Q: What does SevenNet-0 (machine-learned potential) give for Pb3SnS4 [R-3m] (+2.4% biaxial strain in the (0001) plane) (remark: without LO-TO splitting)?
A: The highest zone-center phonon is 227 cm⁻¹.

Q: What does DFT (r2SCAN) give for BeHgSn2As4 [I-42m] (remark: without LO-TO splitting)?
A: The highest zone-center phonon is 482 cm⁻¹.

Task: estimate the SevenNet-0 (machine-learned potential) result for MgY3C [Pm-3m] (under uniaxial strain of +3% in the [110] direction, other dimensions fixed) (remark: without LO-TO splitting).
Answer: highest zone-center phonon 326 cm⁻¹

Task: estimate the DFT (r2SCAN) result for PtAsTe [Pmn2_1] (remark: without LO-TO splitting).
Answer: highest zone-center phonon 225 cm⁻¹

Q: What does DFT (r2SCAN) give for CsKH2I4 [I422] (P = 1.5 GPa) (remark: without LO-TO splitting)?
A: The highest zone-center phonon is 827 cm⁻¹.

Q: What does DFT (PBEsol) give for Ti3Ru2In3 [P-62m] (remark: without LO-TO splitting)?
A: The highest zone-center phonon is 237 cm⁻¹.

Experimentally, Ge0.25Si0.75 (diamond-type random alloy, Fd-3m) has a highest zone-centre phonon of 502 cm⁻¹ (film, 300 K, Raman scattering).
Task: estimate the hybrid DFT (HSE06) result for ordered Ge0.25Si0.75 [P2/m] (under biaxial strain of -0.5% in the (010) plane) (remark: without LO-TO splitting).
Answer: highest zone-center phonon 516 cm⁻¹

Q: What does DFT (r2SCAN) give for Ti2WNi [Fm-3m] (remark: without LO-TO splitting)?
A: The highest zone-center phonon is 280 cm⁻¹.

Experiment gives WS2 (P63/mmc) a highest zone-centre phonon of 438.3 cm⁻¹ (powder, 300 K, infrared reflectance).
Task: estimate the rev-vdW-DF2 result for 2H-WS2 (remark: without LO-TO splitting).
Answer: highest zone-center phonon 430 cm⁻¹

Task: estimate the DFT (PBEsol) result for Ga2AlPAs2 [I-4m2] (+0.8% biaxial strain in the (001) plane) (remark: without LO-TO splitting).
Answer: highest zone-center phonon 382 cm⁻¹

Q: What does DFT (PBEsol) give for AlInWO6 [P312] (+2% biaxial strain in the (10-10) plane) (remark: without LO-TO splitting)?
A: The highest zone-center phonon is 806 cm⁻¹.

Q: What does DFT (r2SCAN) give for CsNa2ScCl6 [R3] (remark: without LO-TO splitting)?
A: The highest zone-center phonon is 299 cm⁻¹.

Q: What does DFT (PBEsol) give for ZrInSe [P4/nmm] (remark: without LO-TO splitting)?
A: The highest zone-center phonon is 221 cm⁻¹.

Q: What does DFT (r2SCAN) give for ZnGePAs [R3m] (remark: without LO-TO splitting)?
A: The highest zone-center phonon is 380 cm⁻¹.

Q: What does DFT (r2SCAN) give for ordered PdSi0.25Ge0.75 [Pmm2] (remark: without LO-TO splitting)?
A: The highest zone-center phonon is 369 cm⁻¹.

Q: What does DFT (r2SCAN) give for MgZr3 [I4/mmm] (under biaxial strain of -0.75% in the (001) plane) (remark: without LO-TO splitting)?
A: The highest zone-center phonon is 273 cm⁻¹.

Task: estimate the hybrid DFT (HSE06) result for Mn2CoZn [P4mm] (P = 2.5 GPa) (remark: without LO-TO splitting).
Answer: highest zone-center phonon 248 cm⁻¹

Task: estimate the DFT (r2SCAN) result for TiCo2Pt [P4/mmm] (remark: doubtful; without LO-TO splitting).
Answer: highest zone-center phonon 260 cm⁻¹

Task: estimate the DFT (PBEsol) result for MgHfZn6 [P4/mmm] (remark: without LO-TO splitting).
Answer: highest zone-center phonon 262 cm⁻¹

Task: estimate the MACE-MPA-0 (machine-learned potential) result for TiRhCu [C2/c] (under biaxial strain of +4.5% in the (010) plane) (remark: without LO-TO splitting).
Answer: highest zone-center phonon 241 cm⁻¹

Q: What does HSE06+D3 give for Sr2TeBr2 [R-3m] (+2.25% uniaxial strain along [0001]) (remark: without LO-TO splitting)?
A: The highest zone-center phonon is 160 cm⁻¹.

Task: estimate the DFT (r2SCAN) result for LuHgOS [Cmme] (remark: without LO-TO splitting).
Answer: highest zone-center phonon 528 cm⁻¹

In experiments on unstrained SiC (3-layer polytype, F-43m), the highest zone-centre phonon is 795 cm⁻¹ (Raman).
Task: estimate the DFT (PBEsol) result for 2H-SiC [P6_3mc] (ε_[11-20] = -0.5%, uniaxial) (remark: without LO-TO splitting).
Answer: highest zone-center phonon 831 cm⁻¹

Task: estimate the DFT (r2SCAN) result for Nb4Au3 [P6/mmm] (remark: without LO-TO splitting).
Answer: highest zone-center phonon 265 cm⁻¹